Simulation summary

When orthorhombic CdLi$_2$GeS$_4$ (space group No. 31) is calculated with r2SCAN+rVV10, the bulk modulus B is 45 GPa.

We ran r2SCAN+rVV10 on monoclinic Bi$_7$RuO$_{32}$N$_8$ (space group No. 3) and found that its bulk modulus B is 65 GPa.

When monoclinic TiAl$_4$O$_8$ (space group No. 12) is calculated with r²SCAN, the bulk modulus B is 186 GPa.

When orthorhombic MoW$_2$Ta (space group No. 71) is calculated with r²SCAN, the bulk modulus B is 280 GPa.

We ran r²SCAN on Mg2NiRhAs2 (space group P-4m2) and found that its bulk modulus B is 108 GPa.

When Zn2ScTi2TaO10 (space group Pbcm) is calculated with r²SCAN, the bulk modulus B is 177 GPa.

We ran r²SCAN on Pd4Ag3Hg (space group Amm2) and found that its bulk modulus B is 137 GPa.

We ran r2SCAN+D4 on rhombohedral Y$_4$Lu$_6$Te$_{15}$ (space group No. 167) and found that its bulk modulus B is 50 GPa.

When monoclinic Cd$_5$Mg$_2$Sb$_2$Te$_4$ (space group No. 15) is calculated with r2SCAN+rVV10, the bulk modulus B is 40 GPa.

When tetragonal HfSiAs (space group No. 129) is calculated with r²SCAN, the bulk modulus B is 131 GPa.

We ran r²SCAN on tetragonal CoMn (space group No. 123) and found that its bulk modulus B is 134 GPa.

When KB5C (space group P4/nmm) is calculated with r²SCAN, the bulk modulus B is 156 GPa.

When rhombohedral NiNb (space group No. 166) is calculated with r²SCAN, the bulk modulus B is 208 GPa.

When tetragonal In$_7$Pt$_2$Ca (space group No. 139) is calculated with r²SCAN, the bulk modulus B is 72 GPa.

When ZrOSe (space group P213) is calculated with r2SCAN+rVV10, the bulk modulus B is 137 GPa.

We ran r²SCAN on CrVO4-type indium phosphate and found that its bulk modulus B is 101 GPa. Experiment gives it a bulk modulus of 97 GPa (powder, synchrotron XRD in a diamond anvil cell).

We ran r2SCAN+U on triclinic MoTeO$_6$ (space group No. 2) and found that its bulk modulus B is 79 GPa.

When orthorhombic UTl$_2$Cl$_5$ (space group No. 62) is calculated with r2SCAN+rVV10, the bulk modulus B is 26 GPa.

We ran r²SCAN on LuScIn4O4 (space group R-3m) and found that its bulk modulus B is 59 GPa.

When orthorhombic Ga$_2$Os (space group No. 70) is calculated with r²SCAN, the bulk modulus B is 202 GPa.

We ran r²SCAN on monoclinic Bi$_4$Cs$_2$O$_{11}$ (space group No. 12) and found that its bulk modulus B is 58 GPa.

When monoclinic AlMgRbP$_2$ (space group No. 13) is calculated with r²SCAN, the bulk modulus B is 44 GPa.

When orthorhombic GaMg$_3$AgTe$_5$ (space group No. 20) is calculated with r2SCAN+rVV10, the bulk modulus B is 42 GPa.

When CaZr2N3 (space group P-3m1) is calculated with r²SCAN, the bulk modulus B is 200 GPa.

We ran r2SCAN+rVV10 on BiSb3Te6 (space group R-3m) and found that its bulk modulus B is 30 GPa. Experiment gives BiSb3Te6 (alloy, R-3m) a bulk modulus of 39 GPa (ultrasonic pulse-echo).

When CuV2O5 (space group P-1) is calculated with r²SCAN, the bulk modulus B is 152 GPa.

We ran r²SCAN on triclinic InAs$_3$O$_6$ (space group No. 2) and found that its bulk modulus B is 13 GPa.

When Fe3C-type Pt$_3$Si is calculated with r²SCAN, the bulk modulus B is 221 GPa.

We ran r2SCAN+rVV10 on Cs3Pt2 (space group R-3) and found that its bulk modulus B is 10 GPa.

We ran r²SCAN on MnFeSi2 (space group Fm-3m) and found that its bulk modulus B is 262 GPa.

When cubic CdCu$_3$Tl$_4$F$_{12}$ (space group No. 204) is calculated with r²SCAN, the bulk modulus B is 66 GPa.

When Cd(OH)Br (space group P-3m1) is calculated with r²SCAN, the bulk modulus B is 22 GPa.